Computed values

1. tungsten(IV) sulfide (WS2) (P6_3/mmc, no. 194), two-dimensional structure, 1L: PBE+D3(BJ) ionization potential 5.65 eV [observed: WS2 (R3m): ionisation energy 5.74 eV (film, 1 layer)]
2. BiSb3Se2Te4 (Cm), sheet, 2 layers: PBE+D3(BJ) ionization potential 4.82 eV
3. rock-salt PbSe (Fm-3m), (001) surface, 15.3 Å film: GGA-PBEsol ionization potential 4.44 eV
4. Ba3GaN3, (0001) film, about 8 Å thick (on the ordered crystal's own axes), with Al for the outermost Ga: GGA-PBEsol ionization potential 2.95 eV
5. (11-20)-oriented 2H-gallium(III) antimonide surface, 8.6 Å thick layer: LDA ionization potential 4.97 eV [observed: GaSb (F-43m): ionisation energy 4.8 eV (photoemission threshold)]
6. magnesium zinc oxide (MgZn3O4) (P3m1, no. 156), (11-20) surface, 6.6 Å thick layer: PBEsol+D3(BJ) ionization potential 5.90 eV
7. (110)-oriented anatase-type zirconium(IV) oxide surface, 5.7 Å thick layer: HSE06@PBE ionization potential 7.92 eV
8. tin lead oxide (SnPb3O4) (I4mm, no. 107), two-dimensional structure, 3-layer slab: PBE0@PBE (remark: doubtful) ionization potential 3.97 eV
9. BiSbTe3 (R3m, no. 160), two-dimensional structure, 2-layer slab: r2SCAN+rVV10 (remark: doubtful) ionization potential 4.97 eV
10. gallium aluminum arsenide (Ga3AlAs4) (Cm, no. 8), (010) surface, 5.9 Å thick layer: LDA ionization potential 5.55 eV
11. (100)-oriented ferroelectric orthorhombic hafnium(IV) oxide surface, 10.5 Å thick layer: r²SCAN ionization potential 7.38 eV
12. α-germanium(II) selenide, two-dimensional structure, 2-layer slab: LDA ionization potential 4.69 eV [observed: GeSe (orthorhombic (GeS-type, Pnma)): ionisation energy 5.47 eV (photoemission)]
13. hafnium germanate (HfGeO4) (Cmmm, no. 65), (100) surface, 12.9 Å thick layer: r²SCAN ionization potential 8.24 eV
14. ZrTiO4 (Pmc21), (110) surface, 10.8 Å film: GGA-PBE ionization potential 7.28 eV
15. (100)-oriented Si2CGe surface (Pmn2_1, no. 31), 10.1 Å thick layer: GGA-PBEsol ionization potential 4.91 eV
16. (010)-oriented Rh2O3(II)-type diindium trioxide surface, 11.0 Å thick layer: PBE0@PBE ionization potential 8.05 eV [observed: In2O3 (Ia-3): ionisation energy 8.15 eV]